Computed values

chalcopyrite CuBS2 / r2SCAN+rVV10 / cell volume per atom 13.9 A^3/atom
Ti3NiC (space group No. 63) / r2SCAN / cell volume per atom 13.2 A^3/atom
TiAl2Si (space group No. 139) / r2SCAN / cell volume per atom 14.8 A^3/atom
CClF3 (space group Cmc21) / rev-vdW-DF2 / cell volume per atom 16.5 A^3/atom
Ba3Sc4O9 (space group No. 166) / r2SCAN+rVV10 / cell volume per atom 14.3 A^3/atom
ZrTi3C2 (space group P-3m1) / r2SCAN / cell volume per atom 14.4 A^3/atom
InGeTe3 (space group R-3) / r2SCAN+rVV10 / cell volume per atom 31.8 A^3/atom
TaNbTc2 (space group No. 225) / r2SCAN / cell volume per atom 16.0 A^3/atom
KBiP2S6 (space group No. 4) / r2SCAN+rVV10 / cell volume per atom 23.9 A^3/atom; vs expt.: volume = 24.25 Å³/atom (293 K, diffraction)
Pb8Ti8O23 (space group No. 6) / r2SCAN+U / cell volume per atom 13.3 A^3/atom
Sc3InS6 (space group I41/amd) / r2SCAN+rVV10 / cell volume per atom 22.7 A^3/atom
MgZr(PO4)2·4H2O (space group P-1) / r2SCAN+rVV10 / cell volume per atom 9.6 A^3/atom; vs expt.: volume = 9.85 Å³/atom (diffraction)
alpha-SnO (space group P4/nmm) / r2SCAN+rVV10 / cell volume per atom 17.2 A^3/atom; vs expt.: volume = 17.48 Å³/atom (diffraction)
Bi5In2O12 (space group No. 12) / r2SCAN+rVV10 / cell volume per atom 14.3 A^3/atom
Ca4MnO5 (space group No. 12) / r2SCAN+U / cell volume per atom 13.2 A^3/atom
Mn2FeMoO6 (space group No. 1) / r2SCAN+U / cell volume per atom 11.0 A^3/atom
Zn2Sn2As3N (space group No. 5) / r2SCAN / cell volume per atom 21.7 A^3/atom
Mn3Ni (space group No. 139) / r2SCAN / cell volume per atom 12.9 A^3/atom
Ga3SiCN3 (space group No. 31) / r2SCAN / cell volume per atom 11.1 A^3/atom
Cr5B2P (space group No. 140) / r2SCAN / cell volume per atom 10.1 A^3/atom
YCo3 (space group No. 63) / r2SCAN / cell volume per atom 14.7 A^3/atom; vs expt.: YCo3 (R-3m): volume = 14.77 Å³/atom (diffraction)
KMgBr3 (space group No. 62) / r2SCAN / cell volume per atom 28.7 A^3/atom
Y3Sc2Sb3 (space group P63/mcm) / r2SCAN / cell volume per atom 25.6 A^3/atom
Tl2BaTe2 (space group No. 166) / r2SCAN+rVV10 / cell volume per atom 38.2 A^3/atom